[rev-vdW-DF2] TiGeO3 (R-3, #148): net magnetization = 0.0 Bohr magnetons per atom
[r2SCAN] AuAsSe (Cm, #8): net magnetization = 0.0 Bohr magnetons per atom
[r2SCAN] RbGeCl3 (R3c, #161): computed energy band gap = 3.5 eV; vs measured: RbGeCl3 (P21/m): optical gap = 3.9 eV (powder, UV-visible absorption edge)
[r2SCAN+rVV10] Y5Ir3 (P6_3/mcm, #193): mean atomic volume = 23 Å³/atom
[r2SCAN] Lu2RuZn (Fm-3m, #225): ρ(300 K) = 16 μΩ-cm
[r2SCAN+D4] LuCuSeS (P2_1/m, #11): net magnetization = 0.0 Bohr magnetons per atom
[r2SCAN] Sr3GeS4 (R3m, #160): enthalpy of formation = -1.9 eV per atom
[r2SCAN+D4] NbO2Br (Pnma, #62): mean atomic volume = 18 Å³/atom
[r2SCAN] SrCu2GeS4 (I222): electron band mass = 0.45 m₀
[r2SCAN] AgInGeSe4 (I-4): mean atomic volume = 27 Å³/atom
[r2SCAN] YCuZn (Imm2): mean atomic volume = 19 Å³/atom
[r2SCAN] Zr2TaC3 (P-3m1, #164): crystallographic density D_x = 8.96 g/cc, energy above the lowest-energy combination of other phases = 8 meV per atom, E_coh = 7.96 eV per atom, D(E_F) = 0.23 per eV per atom
[HSE06] TlCaI3 (Cmcm, #63): computed energy band gap = 4.1 eV
[r2SCAN+rVV10] Sc3S4 (Pm-3m): mean atomic volume = 19 Å³/atom
[r2SCAN] fluorite-type NiSi2: 300 K resistivity of 8-nm-wide square nanowires calculated with the r²SCAN functional = 23.1 μΩ-cm
[a learned potential, Reuss's bound at 300 K, on a structure that the potential relaxed and DFT didn't] Li5Pd4Zn2Ga7 (C2/m, #12): MLIP-predicted bulk modulus (Reuss average) at room temperature = 80.9 GPa